r²SCAN+rVV10 run on TaWS₄ (tantalum tungsten sulfide) (space group No. 59) finished: volume per atom = 19 Å³ per atom
a fit to the RPA's screening (on r²SCAN's bands) run on Na₂Zn₂Se₃ (sodium zinc selenide) (space group No. 15) finished: screening wave vector = 1.15 Å⁻¹
r²SCAN+rVV10 run on cinnabar (HgS) finished: volume per atom = 24 Å³ per atom; vs experimental value: volume = 23.55 Å³/atom (diffraction)
r2SCAN run on Bi3ScO6 (space group Iba2) finished: magnetic moment = 0.0 μB/atom
r2SCAN run on Dy₂InSe (dysprosium indium selenide) (space group No. 63) (remark: 4f moments left out) finished: magnetic moment = 0.0 μB/atom
r²SCAN+rVV10 run on TiTaOs2 (space group Fm-3m), (331) surface finished: surface energy σ = 3.1 J m⁻²
PBEsol run on ScZr₃N (scandium zirconium nitride) (space group No. 221) finished: modulus of rigidity = 69 GPa, Young's modulus E = 177 GPa
r2SCAN run on intermetallic Li₈In₃ (space group No. 166), (0001) surface plane finished: r2SCAN E_ads(H₂, molecular) = -0.05 eV
r2SCAN run on Cu₃InTe₄ (copper indium telluride) (space group No. 121) finished: ΔH_f = -0.2 eV atom⁻¹
r²SCAN+rVV10 run on CsSn₂Br₅ (cesium tin bromide) (space group No. 140) finished: D_calc = 4.73 g/cm^3, signed distance to the hull of all other phases (positive above) = -21 meV per atom, cohesive energy = 3.07 eV atom⁻¹
r2SCAN run on Sc3Mg4Al (space group Immm) finished: volume per atom = 22 Å³ per atom
r²SCAN+rVV10 run on H₁₄SiC₄N₂F₆ (space group No. 2) finished: STH level depth = 3.63 eV, self-trapping energy E_ST of a hole = 1.33 eV